Simulation summary

Compound & Symmetry & System & Theory & Result & experimental value \\
\hline
ordered Ba0.5Sr0.5PtPb3 & Amm2 & - & HSE06 & volume 29.5 Å³/atom & - \\
Cu3Sn & P6_3/mmc & substitutional platinum impurity at the copper site, 16.7% Pt substitution & r²SCAN & density of states within about 0.4 eV of the Fermi level 0.332 states/eV per atom & - \\
ordered LiTe0.5S1.5 (010) surface & P2_1/c & 17.0 Å thick film & HSE06 & computed smallest direct gap 1.369 eV & bulk LiTe0.5S1.5 (P21/c): optical gap 1.95 eV (at an unstated temperature, from the optical absorption spectrum) \\
CrAsSe & P213 & (001) surface, 12.1 Å film & mBEEF & net moment 1.00 μB/atom & - \\
ordered PbHgSe0.5S1.5 & P3m1 & - & PET-MAD-S 1.6 (machine-learned potential) & volume 27.7 Å³/atom & - \\
lapieite (CuNiSbS3) & - & (010) face, 11.1 Å thick film & LDA & electron affinity 5.09 eV & - \\
Hf4GaSnN2 & P-6m2 & (11-20) surface, 8.0 Å film & PET-OMAD-S (machine-learned potential) & surface energy 1.76 J/m2 & - \\
Ti3TaNb2Ru6 (10-10) surface & P-3m1 & 7.6 Å thick film & PBEsol & surface energy 2.67 J/m2 & - \\